DFT results

tellurium-I by revPBE (remark: doubtful: the differences between the cells may be largely numerical noise or rounding; without LO-TO splitting) => highest Γ-point phonon frequency 137 cm⁻¹; vs experimental value: highest zone-centre phonon 141.1 cm⁻¹ (hexagonal (trigonal) tellurium, Raman)
LaOBiS2, sheet by HSE06@PBE => calculated energy gap 1.31 eV
fcc gold by optB86b-vdW => bulk modulus B 159 GPa; vs experimental value: bulk modulus 167 GPa (fcc, commercial purity)
K6NbAsSe8 (space group R3) by DFT-r2SCAN => orientationally averaged effective hole mass (harmonic average) 1.307 m0
CuAu-ordered Ga<sub>2</sub>SbAs by DFT-PBEsol (remark: doubtful) => atomic volume 25.6 A^3/atom
CdSnO<sub>2</sub> (cadmium tin oxide) (space group #129), keeping the MgSnO<sub>2</sub> lattice by DFT-r2SCAN => electronic density of states near the Fermi level (within about 0.2 eV) 0.169 states/eV per atom
Hf<sub>3</sub>ZrSe<sub>8</sub> (hafnium zirconium selenide) (space group #111) by mBJ (remark: doubtful) => orientationally averaged effective hole mass (harmonic average) 0.409 m0
α-hafnium by AM05 (remark: without LO-TO splitting) => highest Γ-point phonon frequency 103 cm⁻¹
Mn-Co-Pd-Ni compound MnCoPd<sub>3</sub>Ni<sub>3</sub> (space group #25) by SevenNet-l3i5 (machine-learned potential) => formation enthalpy -0.04 eV per atom
Ti<sub>4</sub>AlC<sub>2</sub>Sn (space group #187) by PET-MAD-S 1.6 (machine-learned potential) => atomic volume 14.4 A^3/atom
AgCuS2 (space group P21/c), +1.5% biaxial strain in the (001) plane by PET-OMat-S (machine-learned potential) (remark: doubtful: it relaxed to a cell whose proportions differ from the given one's by over 8%) => atomic volume 19.1 A^3/atom
ZrTiSi2 (space group Pmn21), +2% biaxial strain in the (010) plane by DFT-PBE => atomic volume 16.7 A^3/atom
tin carbide (space group #225) by DFT (LDA) => formation enthalpy 1.28 eV per atom
Pb3ZnS2Se2 (space group Cm) by MACE-MPA-0 (machine-learned potential) => formation enthalpy -0.49 eV per atom
cubic BAs (space group F-43m) by DFT-PBE => bulk modulus B 132 GPa; vs experimental value: bulk modulus 148 GPa (zinc blende)
TbGdNi<sub>2</sub>B<sub>8</sub> (terbium gadolinium nickel boride) (space group #139) by PBE+U => formation enthalpy -0.57 eV per atom